| crystal | space group | system | method | cell volume per atom [Å^3/atom] | measured |
|---|---|---|---|---|---|
| Au<sub>2</sub>SbAsS<sub>4</sub> | P1 | - | PBEsol | 24 | - |
| Sc<sub>2</sub>GaAl<sub>2</sub>N<sub>5</sub> | I-4m2 | - | TM | 12 | - |
| In<sub>2</sub>AlPAs<sub>2</sub> | Cm | - | r2SCAN+D3(BJ) | 25 | - |
| Ba<sub>2</sub>NiAgN | P4/mmm | - | optB88-vdW | 24 | - |
| GdSnO | C2/m | - | HSE06 | 21 | - |
| L12 ScIr3 | Pm-3m | - | PET-OMAD-S (machine-learned potential) | 15 | - |
| Ga5Sc3N8 | P3m1 | - | PBEsol | 12 | - |
| Ti6GaSi | Pm-3 | - | r²SCAN | 16 | - |
| SbNO | I2<sub>1</sub>2<sub>1</sub>2<sub>1</sub> | - | r²SCAN | 20 | - |
| alpha-Bi2SeO5 | Aem2 | -1.6% biaxial strain in the (100) plane | PET-OMat-S+D3(BJ) (machine-learned potential) | 16 | unstrained Bi2SeO5 (Aem2): volume 15.91 Å³/atom (293 K, diffraction) |
| Ga<sub>4</sub>P<sub>2</sub>BiSb | P-4m2 | - | HSE06 | 25 | - |
| chalcopyrite ZnSnP<sub>2</sub> | I-42d | +1.6% biaxial strain in the (100) plane | PET-OMat-S+D3(BJ) (machine-learned potential) | 23 | - |